First-principles data

[r2SCAN] Zn₈PbGe₃Si₄P₁₆(101) (I4̄, tetragonal) (remark: perhaps lowered by a distortion): surface energy γ = 0.9 J/m^2
[r2SCAN+rVV10] stannite CuZn₂GaS₄: mean atomic volume = 19 Å^3/atom [experiment: volume 19.03 Å³/atom (299 K, diffraction)]
[the study of doping limits (r2SCAN+rVV10, against HSE06's band edges)] Cs2CaSe2 (Ibam): n-type doping limit below the conduction band minimum = -0.23 eV, p-type doping limit above the VBM = 0.15 eV, min(n-type doping limit below CBM, p-type doping limit above VBM) = -0.23 eV
[HSE06] Sr₂PbO₄ (Pbam, orthorhombic): calculated smallest direct band-gap energy Eg,dir = 2.95 eV, calculated SOC-corrected band gap = 2.76 eV, density ρ = 6.81 g/cm3, signed distance to the hull of all other phases (positive above) = -36 meV/atom [experiment: optical gap 1.75 eV (roughly, at room temperature, by diffuse reflectance, on a powder)]
[r2SCAN] Y3Ru(PO4)4 (P1) (remark: the magnetic order is undecided): largest atomic magnetic moment = 3.43 Bohr magnetons, spontaneous magnetization = 0.22 T, energy of the lowest non-ferromagnetic order relative to the ferromagnetic state = -6 meV per magnetic atom
[r2SCAN0] SrMgZr₇O₁₆ (P1, triclinic): mean atomic volume = 12 Å^3/atom
[r2SCAN] TiRhZn (P-3m1): B0 = 172 GPa
[PBEsol] BaZn₂O₃ (Immm, orthorhombic): magnetic moment per atom = 0.0 μB per atom